formula  space group  case  measured  functional  result
trigonal C2 Hf2 N1 Ta1  P-3m1, no. 164  -  -  WC  density of states within about 0.2 eV of the Fermi level 0.249 states/eV per atom
trigonal C1 Hf1 N2 Ti2  P-3m1, no. 164  -  -  r²SCAN  density of states within about 0.2 eV of the Fermi level 0.319 states/eV per atom; shear modulus (Hill average) 185.3 GPa; Young's modulus (Hill average) 447.1 GPa; elastic constant C11 491.0 GPa; elastic constant C12 115.6 GPa; elastic constant C13 146.5 GPa
tetragonal Ca1 Cu2 Si2  I4/mmm, no. 139  -  -  r²SCAN  density of states within about 0.2 eV of the Fermi level 0.291 states/eV per atom; Drude plasma energy (mean over directions) 5.941 eV; Drude plasma energy (in the basal plane) 5.590 eV; Drude plasma energy (along c) 6.588 eV; resistivity times mean free path, ρλ (mean over directions) 12.23 10⁻¹⁶ Ω m²; resistivity times mean free path, ρλ (in the basal plane) 13.86 10⁻¹⁶ Ω m²
tetragonal ordered Hf₀.₅Zr₀.₅C  I4₁/amd, no. 141  -  -  r²SCAN  density of states within about 0.2 eV of the Fermi level 0.121 states/eV per atom
AlB2-type tantalum diboride  P6/mmm, no. 191  -  -  r²SCAN  density of states within about 0.2 eV of the Fermi level 0.333 states/eV per atom; mean Fermi velocity 8.967 10⁵ m/s; Drude plasma energy (mean over directions) 9.327 eV; Drude plasma energy (in the basal plane) 9.197 eV; Drude plasma energy (along c) 9.583 eV; resistivity times mean free path, ρλ (mean over directions) 5.759 10⁻¹⁶ Ω m²
tetragonal C4 Hf1 Ta3  P4/mmm, no. 123  -  -  BLYP  density of states within about 0.2 eV of the Fermi level 0.333 states/eV per atom
tetragonal Al1 Co1 Nb1 Rh1  P4mm, no. 99  -  -  WC  density of states within about 0.2 eV of the Fermi level 0.653 states/eV per atom; mean Fermi velocity 4.269 10⁵ m/s
hexagonal Hg2 Y1  P6/mmm, no. 191  -  -  LDA  density of states within about 0.2 eV of the Fermi level 0.567 states/eV per atom; mean Fermi velocity 6.319 10⁵ m/s
α-Sn  Fd-3m  -1% biaxial strain in the (001) plane  -  PBE  density of states within about 0.2 eV of the Fermi level 0.057 states/eV per atom; energy relative to the unstrained cell 1.395 meV/atom; mean in-plane stress, positive in tension -0.611 GPa
cubic Cu1 Li2 Pb1  F-43m, no. 216  -  -  rVV10  density of states within about 0.2 eV of the Fermi level 0.274 states/eV per atom; mean Fermi velocity 9.748 10⁵ m/s
hcp hafnium  -  -  -  PW91  density of states within about 0.2 eV of the Fermi level 0.809 states/eV per atom; Drude plasma energy (mean over directions) 4.159 eV; Drude plasma energy (in the basal plane) 4.091 eV; Drude plasma energy (along c) 4.292 eV; resistivity times mean free path, ρλ (mean over directions) 13.85 10⁻¹⁶ Ω m²; resistivity times mean free path, ρλ (in the basal plane) 15.22 10⁻¹⁶ Ω m²
fcc copper  -  uniaxial [111] strain of +3%, laterally clamped  unstrained Cu (Fm-3m): plasma energy 8.8 eV (Drude fit to optical data), plasma energy 9.3 eV (optical constants)  PBEsol  density of states within about 0.2 eV of the Fermi level 0.303 states/eV per atom; mean Fermi velocity 10.79 10⁵ m/s; Drude plasma energy (mean over directions) 8.944 eV; Drude plasma energy (in the basal plane) 8.959 eV; Drude plasma energy (along c) 8.916 eV; resistivity times mean free path, ρλ (mean over directions) 6.665 10⁻¹⁶ Ω m²
WSi  P-6m2  -  -  PBEsol  density of states within about 0.2 eV of the Fermi level 0.322 states/eV per atom; mean Fermi velocity 4.910 10⁵ m/s; Drude plasma energy (mean over directions) 3.852 eV; Drude plasma energy (in the basal plane) 3.526 eV; Drude plasma energy (along c) 4.432 eV; resistivity times mean free path, ρλ (mean over directions) 17.69 10⁻¹⁶ Ω m²
tetragonal Al1 N2 Ru1  P-4m2, no. 115  -  -  LDA  density of states within about 0.2 eV of the Fermi level 0.722 states/eV per atom; mean Fermi velocity 2.356 10⁵ m/s; spin polarisation near the Fermi level -45.85 %; largest spin moment on one atom 0.338 μB
trigonal C1 Nb1 O1 V1  P3m1, no. 156  -  -  AM05  density of states within about 0.2 eV of the Fermi level 0.495 states/eV per atom; mean Fermi velocity 3.043 10⁵ m/s
body-centered cubic vanadium  -  pressurized to 12 GPa  V (Im-3m) at ambient pressure: Young's modulus 127.6 GPa (isotropic); V (bcc, Im-3m) at ambient pressure: shear modulus 48 GPa; V (cubic, Im-3m) at ambient pressure: C11 228.7 GPa (single crystal, 300 K), C12 119 GPa (single crystal, 293 K)  LDA  density of states within about 0.2 eV of the Fermi level 1.599 states/eV per atom; mean Fermi velocity 4.461 10⁵ m/s; shear modulus (Hill average) 25.42 GPa; Young's modulus (Hill average) 73.79 GPa; elastic constant C11 368.9 GPa; elastic constant C12 194.3 GPa
CsS2  I4/mmm  -  -  PBE  density of states within about 0.2 eV of the Fermi level 1.491 states/eV per atom; mean Fermi velocity 1.880 10⁵ m/s
rock salt hafnium monocarbide  Fm-3m, no. 225  -  -  LDA+SOC  density of states within about 0.2 eV of the Fermi level 0.128 states/eV per atom
tetragonal Ir1 Nb1  P4/mmm, no. 123  -  Young's modulus 268 GPa (L1_0)  r²SCAN  density of states within about 0.2 eV of the Fermi level 0.768 states/eV per atom; mean Fermi velocity 6.445 10⁵ m/s; shear modulus (Hill average) 110.2 GPa; Young's modulus (Hill average) 291.6 GPa; elastic constant C11 453.3 GPa; elastic constant C12 155.6 GPa
trigonal Cu1 Ni1 Sn1  P3m1, no. 156  -  -  LDA (VWN)  density of states within about 0.2 eV of the Fermi level 0.558 states/eV per atom; mean Fermi velocity 5.746 10⁵ m/s
tetragonal Ag1 Au1  P4/mmm, no. 123  -  -  SCAN  density of states within about 0.2 eV of the Fermi level 0.218 states/eV per atom; mean Fermi velocity 12.56 10⁵ m/s
cubic In2 Pt1  Fm-3m, no. 225  -  -  PBE  density of states within about 0.2 eV of the Fermi level 0.393 states/eV per atom; mean Fermi velocity 11.05 10⁵ m/s
hcp thallium metal  -  -  -  PW91  density of states within about 0.2 eV of the Fermi level 0.430 states/eV per atom; mean Fermi velocity 10.91 10⁵ m/s
rock salt niobium(IV) carbide  Fm-3m, no. 225  pressurized to 5 GPa  -  PBE  density of states within about 0.2 eV of the Fermi level 0.373 states/eV per atom; mean Fermi velocity 7.929 10⁵ m/s; Drude plasma energy (mean over directions) 7.407 eV; resistivity times mean free path, ρλ (mean over directions) 7.189 10⁻¹⁶ Ω m²
NbMo2  P-3m1  -  -  PBE  density of states within about 0.2 eV of the Fermi level 0.539 states/eV per atom; mean Fermi velocity 7.559 10⁵ m/s
NiAs-type scandium monotelluride  -  uniaxial strain ∥ [0001]: +2.4%  -  PBE  density of states within about 0.2 eV of the Fermi level 0.851 states/eV per atom; mean Fermi velocity 3.202 10⁵ m/s; energy relative to the unstrained cell 2.277 meV/atom; uniaxial stress, positive in tension 1.127 GPa
trigonal Au2 In1 Pd1  P3m1, no. 156  -  -  r²SCAN  density of states within about 0.2 eV of the Fermi level 0.343 states/eV per atom
tetragonal C3 Hf1 Zr2  I4/mmm, no. 139  -  -  r²SCAN  density of states within about 0.2 eV of the Fermi level 0.121 states/eV per atom; Drude plasma energy (mean over directions) 3.106 eV; Drude plasma energy (in the basal plane) 3.076 eV; Drude plasma energy (along c) 3.164 eV; resistivity times mean free path, ρλ (mean over directions) 34.00 10⁻¹⁶ Ω m²; resistivity times mean free path, ρλ (in the basal plane) 35.30 10⁻¹⁶ Ω m²
CsCl-type TiRu  -  pressurized to 4.5 GPa  -  WC  density of states within about 0.2 eV of the Fermi level 0.254 states/eV per atom; mean Fermi velocity 7.489 10⁵ m/s; Drude plasma energy (mean over directions) 5.136 eV; resistivity times mean free path, ρλ (mean over directions) 13.84 10⁻¹⁶ Ω m²
trigonal C3 Ti1 Zr2  P-3m1, no. 164  -  -  PBE  density of states within about 0.2 eV of the Fermi level 0.153 states/eV per atom
hexagonal Ag3 B2 La1  P6/mmm, no. 191  -  -  r²SCAN  density of states within about 0.2 eV of the Fermi level 0.468 states/eV per atom; shear modulus (Hill average) 50.08 GPa; Young's modulus (Hill average) 131.3 GPa; elastic constant C11 178.2 GPa; elastic constant C12 80.00 GPa; elastic constant C13 95.13 GPa
L12 TaCo₃  Pm-3m, no. 221  -  -  PBE  density of states within about 0.2 eV of the Fermi level 0.992 states/eV per atom; mean Fermi velocity 2.448 10⁵ m/s